MgAl2O4 spinel (Fd-3m), at 10 GPa; DFT (PBEsol); lattice parameter a: 7.979 angstrom; density ρ: 3.721 g/cm³; average nearest-neighbor distance: 1.898 angstrom; mean distance d<sub>avg</sub> of the 6 nearest atoms from the Al site: 1.897 angstrom; vs experimental value: MgAl2O4 (Fd-3m) at ambient pressure: a = 8.09 Å; MgAl2O4 (spinel, Fd-3m) at ambient pressure: density 3581 kg/m³
NiAs-type MnSe (P6<sub>3</sub>/mmc); DFT (PBE); lattice parameter a: 3.784 angstrom; c lattice constant: 6.156 angstrom; density ρ: 5.826 g/cm³; average nearest-neighbor distance: 2.672 angstrom; min. Se–1NN distance: 2.672 angstrom; distance from selenium to the furthest atom in its first coordination sphere: 2.672 angstrom; vs experimental value: a = 3.87, c = 6.3 Å (NiAs type, powder, 4.2 K, neutron diffraction); MnSe (cubic, Fm-3m): density 5.45 g/cm³ (298 K)
Co<sub>2</sub>RuSi<sub>6</sub> (I4/mmm); DFT (PBEsol); lattice parameter a: 3.753 angstrom; c lattice constant: 17.00 angstrom; density ρ: 5.374 g/cm³; average nearest-neighbor distance: 2.316 angstrom
GaInSc<sub>2</sub>N<sub>4</sub> (Pmm2), ε<sub>biax</sub> = +1% in the (001) plane; DFT (PBE); lattice parameter a: 3.240 angstrom; cell length b: 4.600 angstrom; c lattice constant: 6.287 angstrom; density ρ: 5.857 g/cm³; average nearest-neighbor distance: 2.219 angstrom; min. Ga–1NN distance: 2.190 angstrom
Cu<sub>3</sub>VTi<sub>2</sub> (P3m1), pressurized to 15 GPa; DFT (PBEsol); lattice parameter a: 2.538 angstrom; c lattice constant: 13.11 angstrom; density ρ: 7.660 g/cm³; average nearest-neighbor distance: 2.521 angstrom; mean distance d<sub>avg</sub> of the 12 nearest atoms from the V site: 2.602 angstrom
AlFeY<sub>2</sub>O<sub>6</sub> (P4/mmm), pressurized to 12 GPa; DFT (PBE); lattice parameter a: 3.662 angstrom; c lattice constant: 7.375 angstrom; density ρ: 5.987 g/cm³; average nearest-neighbor distance: 1.981 angstrom; mean distance d<sub>avg</sub> of the 12 nearest atoms from the Y site: 2.596 angstrom
Zr<sub>2</sub>LaKO<sub>6</sub> (I-42m); r2SCAN meta-GGA; lattice parameter a: 5.746 angstrom; c lattice constant: 8.416 angstrom; density ρ: 5.455 g/cm³; average nearest-neighbor distance: 2.203 angstrom; min. K–1NN distance: 2.777 angstrom; distance from potassium to the furthest atom in its first coordination sphere: 3.561 angstrom
GaAgSeTe (Cc), ε<sub>biax</sub> = +1.2% in the (001) plane; DFT (PBEsol); lattice parameter a: 8.720 angstrom; cell length b: 8.720 angstrom; c lattice constant: 7.098 angstrom; density ρ: 5.878 g/cm³; average nearest-neighbor distance: 2.533 angstrom; min. Se–1NN distance: 2.445 angstrom
TaCuS<sub>3</sub> (Pnma), -0.75% axial strain in the [001] direction; DFT (PBEsol); lattice parameter a: 9.413 angstrom; cell length b: 3.470 angstrom; c lattice constant: 11.60 angstrom; density ρ: 5.972 g/cm³; average nearest-neighbor distance: 2.264 angstrom; min. S–1NN distance: 2.250 angstrom; vs experimental value: TaCuS3 (Pnma): a = 9.49, b = 3.53, c = 11.82 Å (diffraction, on the paper's own axes)
Si<sub>5</sub>CGe<sub>4</sub> (R3m), +1% axial strain in the [1-100] direction; r2SCAN meta-GGA; lattice parameter a: 3.800 angstrom; c lattice constant: 46.49 angstrom; density ρ: 3.821 g/cm³; average nearest-neighbor distance: 2.267 angstrom; min. C–1NN distance: 2.016 angstrom; distance from carbon to the furthest atom in its first coordination sphere: 2.293 angstrom
AlFeCrSb (P2<sub>1</sub>), -1% axial strain in the [001] direction; DFT (PBE); lattice parameter a: 4.933 angstrom; cell length b: 5.066 angstrom; c lattice constant: 4.896 angstrom; density ρ: 6.964 g/cm³; average nearest-neighbor distance: 2.542 angstrom; min. Cr–1NN distance: 2.599 angstrom
Zr<sub>5</sub>CaBa<sub>4</sub>O<sub>15</sub> (Cmmm), +1% axial strain in the [001] direction; DFT (PBE); lattice parameter a: 5.948 angstrom; cell length b: 29.66 angstrom; c lattice constant: 4.252 angstrom; density ρ: 5.692 g/cm³; average nearest-neighbor distance: 2.268 angstrom; min. Ba–1NN distance: 2.930 angstrom